Calculated properties

Crystal	Space group	Case	Theory	Remark	Result	expt.
yttrium scandium indium nitride (YScIn2N4)	I-4m2	(001)-plane biaxial strain: +3%	MS0	-	cell volume per atom 13.4 Å³/atom	-
Li5PS	P4/mmm	-	evGW@r2SCAN	-	calculated bandgap 3.01 eV	-
thallium sodium sulfide (TlNaS)	P4/nmm	-	DD-PBE0	-	calculated min. direct gap 1.972 eV	-
cadmium mercury zinc sulfide (CdHg2ZnS4)	Cm	uniaxial strain ε = -1.5% along [100]	evGW@r2SCAN	-	calculated bandgap 1.38 eV	-
A15 trivanadium silicide	Pm-3n	uniaxial strain ε = -3% along [110]	GGA-PBEsol	-	calculated bandgap 0.00 eV	unstrained V3Si (Pm-3n): band gap 0 eV (a metal, no gap)
indium gallium antimonide (InGaSb2)	P3m1	-	r2SCAN+D4	-	calculated bandgap 0.00 eV	Ga0.5In0.5Sb (alloy, F-43m): band gap 0.43 eV
B2Ba3O12Ti3	P-62m	(0001)-plane biaxial strain: -0.8%	r²SCAN	-	lattice parameter along the a axis 8.729 Å; cell parameter along the c axis 3.838 Å; mass density 5.043 g cm⁻³; avg. NN distance r_NN 1.802 Å; min. Ba–1NN distance 2.689 Å; longest Ba–neighbour distance in the first coordination sphere 3.279 Å	unstrained B2Ba3O12Ti3 (P-62m): a = 8.738, c = 3.942 Å (diffraction)
BaCu2Al intermetallic	R-3m	uniaxial strain ε = +2.25% along [0001]	r²SCAN	without LO-TO splitting	highest optical phonon frequency at Γ 318 1/cm	-
LiNbO3-type ZnTiO3	R3c	+3% biaxial strain in the (0001) plane, other dimensions held	HSE	-	calculated min. direct gap 4.709 eV	unstrained ZnTiO3 (R-3): band gap 3.06 eV
Sc2PdAuAg2 intermetallic	Amm2	-	r²SCAN	-	mass density 9.352 g cm⁻³; avg. NN distance r_NN 2.836 Å; average nearest-neighbor distance around Au (CN = 10) 2.888 Å; average nearest-neighbor distance around Pd (CN = 10) 2.886 Å	-
S5Se3TiZr3	P3m1	-	r2SCAN+rVV10	without LO-TO splitting	highest optical phonon frequency at Γ 354 1/cm	-
zinc aluminum tin oxide (ZnAl2SnO6)	P-3m1	-	MACE-MPA-0+D3(BJ) (machine-learned potential)	-	bulk modulus K 129 GPa	-
magnesium zinc oxide (MgZnO2)	P4/mmm	uniaxial strain ε = +3% along [110]	B3LYP	-	calculated min. direct gap 4.883 eV	MgZnO2 (alloy, P63mc): band gap 4.5 eV (film)
rubidium lithium magnesium selenide (RbLiMgSe2)	I-4m2	-	r2SCAN+D3(BJ)-ATM	-	highest Gamma-point phonon wavenumber of the calculated cell 430.5 1/cm	-
BaPdRhGe2	I-4m2	on the lattice of BaCoRhGe2	r²SCAN	-	calculated bandgap 0.00 eV	-
Hf2SiGeO8	I-4m2	-	GGA-PBEsol	-	static k value 13.4	-
GeNb2O8Sr	C2/m	(001)-plane biaxial strain: -1%	HSE06+BSE	-	lowest direct exciton binding energy 1.191 eV; lowest bright exciton energy 4.733 eV; refractive index at 589 nm including excitonic effects 1.923	-
S2Sc2Te	Immm	(100)-plane biaxial strain: +3%	GLLB-SC	-	calculated bandgap 1.66 eV	-
Al2BiSbTe4	P2/m	at 1 GPa	r²SCAN	without LO-TO splitting	highest optical phonon frequency at Γ 248 1/cm	-
Zn2Al intermetallic	P-3m1	-	r2SCAN-L	doubtful	mean Fermi velocity ⟨v_F⟩ 12.12 10⁵ m/s	-
Sr2PdAl2Ga	P-6m2	-	BLYP	-	near-Fermi-level density of states (DOS, window half-width ≈ 0.2 eV) 0.698 states/eV per atom	-
Cd2MgSeTe2	Imm2	-	r2SCAN-L	-	calculated bandgap 1.33 eV	-
Zn2Si	Fm-3m	+2% biaxial strain in the (001) plane, other dimensions held	r²SCAN	-	calculated bandgap 0.00 eV	-
S4SeZn5	Imm2	-	PET-OMat-S (machine-learned potential)	-	bulk modulus K 66 GPa	-
magnesium silver tin telluride (MgAg2SnTe4)	I-4	uniaxial strain ε = -2.4% along [100]	MACE-MPA-0 (machine-learned potential)	-	strain energy per atom 0.994 meV/atom; longitudinal stress in uniaxial tension (+) or compression (−) -0.368 GPa	-
hexagonal tungsten carbide	P-6m2	uniaxial strain ε = +2.4% along [0001]	optPBE-vdW	without LO-TO splitting	highest optical phonon frequency at Γ 572 1/cm	-
Y2NO	R-3m	-	HSE	-	cell volume per atom 14.1 Å³/atom	-
Ta6PtSn intermetallic	Pm-3	-	MS-PBEl	-	formation energy -0.23 eV atom⁻¹	-
BrIIn2Te2	Cm	-	PET-OMat-S+D3(BJ) (machine-learned potential)	-	cell volume per atom 36.6 Å³/atom	-
indium aluminum phosphide (InAl2P3)	Pmn2_1	-	HSE	-	calculated bandgap 1.90 eV	-
MnAu5 intermetallic	P-62m	under an applied pressure of 6 GPa	TM	-	near-Fermi-level density of states (DOS, window half-width ≈ 0.2 eV) 0.414 states/eV per atom; electron spin polarization in an energy window around E_F -30.00 %; maximum local spin moment 3.993 μ_B	-
calcium indium silicide (CaIn2Si2)	P-3m1	-	GGA-PBEsol	-	cell volume per atom 23.7 Å³/atom	-